AM05 run on TaHgCu (P4/nmm) finished: DOS near EF (about ±0.2 eV) = 0.584 states/eV per atom
r2SCAN run on tetragonal TaTcIrIn (P4_2/mmc) finished: formation energy from the elements = -0.31 eV atom⁻¹
mBEEF run on monoclinic ordered Zr0.5Ti0.5N (P2/m) finished: DOS near EF (about ±0.4 eV) = 0.434 states/eV per atom
HSE06 run on orthorhombic Ca2IrRhZn4 (Amm2) finished: DOS near EF (about ±0.2 eV) = 0.328 states/eV per atom
DSH run on monoclinic C18H8O4 (P2_1/c) finished: theoretical minimum direct band gap = 4.582 eV
r2SCAN run on D022 VAl3, applied [100]–[001] shear of +2.4% finished: average distance from each atom to its closest neighbor = 2.642 Å, shortest V–neighbor distance in the first coordination shell = 2.646 Å, maximum distance from V to its first-shell neighbors = 2.819 Å
r2SCAN-L run on trigonal NbMoCN (P3m1) finished: DOS near EF (about ±0.2 eV) = 0.398 states/eV per atom
LDA (VWN) run on V2CrS4Se2 (P3m1), +2.25% biaxial strain in the (0001) plane finished: DOS near EF (about ±0.2 eV) = 0.578 states/eV per atom, near-EF spin polarization = -32.74 %, highest spin moment of any atom = 0.552 μB
PBEsol run on PbZn2O3 (Immm) finished: atomic volume = 12.5 Å^3/atom
r2SCAN run on Ni3C (Pnma) finished: DOS near EF (about ±0.4 eV) = 0.639 states/eV per atom, energy relative to the R-3c phase = 31.09 meV atom⁻¹
RS-DDH+SOC run on bcc Ar (Im-3m) finished: theoretical minimum direct band gap = 14.06 eV; vs observed: Ar (solid, Fm-3m): band gap = 13.85 eV (exciton series limit, solidified gas, electron energy loss)
SCAN+rVV10 run on cubic Pb3SiO (Pm-3m) finished: atomic volume = 24.0 Å^3/atom
r2SCAN run on monoclinic NaSnCl3 (Pm) finished: me* = 0.88 m_e
PBEsol run on V10Si6C (P-31m) finished: atomic volume = 12.2 Å^3/atom
r2SCAN run on hexagonal CdSc2HfO6 (P-6m2) finished: reflectivity at 589 nm = 11.87 %, 589 nm refractive index = 2.050, extinction coefficient k at 589 nm = 0.032, 193 nm refractive index = 2.422, extinction coefficient k at 193 nm = 1.014
r2SCAN run on SrNiPtSn2 (P4/nmm) finished: formation energy from the elements = -0.65 eV atom⁻¹
r2SCAN run on trigonal Li2MoF6 (P312), -1.5% biaxial strain in (0001), no Poisson relaxation finished: total magnetic moment per atom = 0.22 μB/atom
MACE-MPA-0 (machine-learned potential) run on tetragonal NaLi2CrO4 (I-42m) finished: C44 = 35.94 GPa, Voigt-Reuss-Hill Poisson ratio ν_VRH = 0.319, polycrystalline P-wave velocity = 5.385 km s⁻¹, transverse wave speed cT in a polycrystalline solid = 2.777 km s⁻¹, Debye temperature (elastic) = 406.1 K
PET-MAD-S 1.6 (machine-learned potential) run on tetragonal Tl2TaSCl5 (I4mm) finished: lowest zone-center optical phonon frequency (negative if imaginary) = -47.62 cm-1
HSE06 run on orthorhombic ZrTa2Ti3Sn3 (Amm2) finished: atomic volume = 19.3 Å^3/atom
HSE06 run on tetragonal Mn2PdAuSb2 (P-4m2) (remark: doubtful: it includes the strain energy of another functional's geometry) finished: formation energy from the elements = -0.49 eV atom⁻¹
r2SCAN run on rhombohedral KTiTe2 (R3m) finished: bulk modulus K = 33 GPa
GW (G0W0@r2SCAN) run on monoclinic Ba2SrWS6 (C2/m) finished: theoretical minimum direct band gap = 1.304 eV
PET-OMAD-S (machine-learned potential) run on tetragonal RuCuZn2 (P4/mmm) finished: lowest zone-center optical phonon frequency (negative if imaginary) = 119.3 cm-1
rSCAN run on cubic RhSn2 (Fm-3m) finished: DOS near EF (about ±0.2 eV) = 0.377 states/eV per atom, average vF = 8.551 10⁵ m/s
r2SCAN+D4 run on AuSbSe (C2/m) finished: DOS near EF (about ±0.2 eV) = 0.194 states/eV per atom
HSE06 run on cubic AgBC4N4 (P-43m) finished: theoretical minimum direct band gap = 6.166 eV
LDA run on cubic CaH2 (Fm-3m) finished: atomic volume = 12.4 Å^3/atom; vs observed: CaH2 (Pnma): volume = 12.25 Å³/atom (150 K, diffraction)
rVV10 run on trigonal ZrMo4Se10 (P-3m1) finished: lowest zone-center optical phonon frequency (negative if imaginary) = 16.62 cm-1
HSE06+D3 run on monoclinic C8H6Te2 (P2_1/c), external pressure of 2 GPa finished: atomic volume = 12.1 Å^3/atom
PBEsol run on orthorhombic Pt3Cu2Al (Cmmm) finished: Debye temperature (elastic) = 313.2 K
PBEsol run on orthorhombic VW3 (Immm) finished: formation energy from the elements = -0.08 eV atom⁻¹